DFT results

At the HSE06@PBE level, KGaF4 (I-4m2) shows a calculated E_gap of 7.51 eV.
According to rSCAN, the manganese nickel phosphide MnNiP (P-62m) has a calculated E_gap of 0.00 eV.
At the HSE level, ZrWS2Te2 (P-6m2) shows a calculated E_gap of 0.00 eV.
Measurements on CoNb3S6 (P6322) find a band gap of 0 eV (metallic, no gap). At the GGA-PBEsol level, the cobalt niobium sulfide CoNb3S6 (P6322) shows a calculated E_gap of 0.00 eV.
In experiments on unstrained Ge2Sb2Te5 (hexagonal, P-3m1), the optical gap is 0.5 eV. According to HSE, Ge2Sb2Te5 (Cm) (uniaxial strain ∥ [001]: -3%) has a calculated E_gap of 0.00 eV.
At the GGA-PBEsol level, the tantalum titanium silicide TaTi3Si4 (Pmmm) (at 4.5 GPa) shows a calculated E_gap of 0.00 eV.
According to BLYP, CrCuOS (Pm) has a calculated E_gap of 0.68 eV.
At the HSE06@PBE level, Ge2SbAlSe5 (P3m1) shows a calculated E_gap of 0.63 eV.
According to GGA-PBE, CuAgYBaO5 (P4mm) ((001) in-plane biaxial strain of +0.5%) has a calculated E_gap of 0.00 eV.
According to HSE06@PBE, AlGa5N2P4 (Cm) has a calculated E_gap of 1.09 eV.
At the GW (G0W0 from PBE) level, ordered PbBr0.5I1.5 (P3m1) shows a calculated E_gap of 3.15 eV.
Experiment gives NaYbSe2 (R-3m) a band gap of 1.9 eV (optical absorption). At the mBJ level, the sodium ytterbium selenide NaYbSe2 (R-3m) (remark: 4f levels left out) shows a calculated E_gap of 2.99 eV.
Experiment gives unstrained Al2O3 (phase not stated) a band gap of 8.7 eV. At the r²SCAN level, the aluminum oxide Al2O3 (R-3) ((0001)-plane biaxial strain: +1.6%, cell clamped out of plane) shows a calculated E_gap of 6.19 eV.
At the GGA-PBE level, PdPt3Ge2Si2 (Pm) shows a calculated E_gap of 0.00 eV.
Experiment gives YGa2 (P6/mmm) a band gap of 0 eV (C32, a metal, no gap). At the BLYP level, YGa2 intermetallic (P6/mmm) shows a calculated E_gap of 0.00 eV.
At the SCAN level, ZnMg3S3Se (Pm) shows a calculated E_gap of 3.20 eV.
At the SCAN level, Ni3Cu2Al5 intermetallic (P4/mmm) (uniaxial strain ∥ [110]: +3%) shows a calculated E_gap of 0.00 eV.
According to HSE06@PBE, ordered Sn0.5Si0.5C (P-4m2) ((100) in-plane biaxial strain of +0.5%) has a calculated E_gap of 1.84 eV.
According to BLYP, the strontium bismuth titanium oxide SrBi2TiO6 (R32) has a calculated E_gap of 1.19 eV.
According to mBJ, ScBi2FeO6 (R3) (+1% biaxial strain in the (0001) plane) has a calculated E_gap of 2.35 eV.
Measurements on Mg0.5Zn0.5O (alloy) find a band gap of 4.5 eV (film). According to HSE06@PBE, ordered Mg0.5Zn0.5O (R-3m) has a calculated E_gap of 4.49 eV.
At the LDA level, Sn2PbSi5 (Cmm2) (-1% biaxial strain in the (001) plane) shows a calculated E_gap of 0.00 eV.
Experimentally, unstrained TiO2 (anatase, I41/amd) has a band gap of 3.2 eV. According to B3LYP, anatase TiO2 (I41/amd) ((100) in-plane biaxial strain of -1.6%) has a calculated E_gap of 3.79 eV.
According to GLLB-SC, Si2N2O (Cmc21) (uniaxial ε_[100] = +2.4%, ε_⊥ = 0) has a calculated E_gap of 7.81 eV.